C7H5BrClNO2 (P1): theory against experiment

Volume: experiment: 12.95 Å³/atom (298 K, diffraction) | calculated: r2SCAN+rVV10 12.05 Å³/atom